KSc2F7 (Cmmm, no. 65) by r2SCAN => computed smallest direct band-gap energy Eg,dir 6.59 eV
NbTe4I (C2/m, no. 12) by HSE06 => computed smallest direct band-gap energy Eg,dir 0.68 eV
Na2(OH)Br (P21/m, no. 11) by HSE06 => computed smallest direct band-gap energy Eg,dir 4.97 eV
CuIn3I4 (I-43m, no. 217) by HSE06 => computed smallest direct band-gap energy Eg,dir 1.38 eV
TlScTe2 (I4/mcm, no. 140) by r²SCAN+rVV10 => computed smallest direct band-gap energy Eg,dir 1.43 eV
TlIF4 (C2/m, no. 12) by HSE06 => computed smallest direct band-gap energy Eg,dir 4.17 eV, mass per unit volume 4.84 g cm⁻³, energy above the lowest-energy combination of other phases 23 meV per atom
PbPdF6 (R-3m, no. 166) by HSE06 => computed smallest direct band-gap energy Eg,dir 3.56 eV
BaGaSiH (P3m1, no. 156) by HSE06 => computed smallest direct band-gap energy Eg,dir 1.52 eV, mass per unit volume 4.74 g cm⁻³
elpasolite Cs2NaLaCl6 (Fm-3m) by r²SCAN+rVV10 => computed smallest direct band-gap energy Eg,dir 5.39 eV
CaSiN2 (Cc, no. 9) by HSE06 => computed smallest direct band-gap energy Eg,dir 5.23 eV; vs measured: CaSiN2 (Pbca): optical gap = 4.5 eV (at an unstated temperature, by diffuse reflectance)
monoclinic AgO by HSE06 => computed smallest direct band-gap energy Eg,dir 1.35 eV, mass per unit volume 7.35 g cm⁻³; vs measured: density = 7.44 g/cm³ (298 K)
LiBeB2N3 (Cm, no. 8) by HSE06 => computed smallest direct band-gap energy Eg,dir 4.50 eV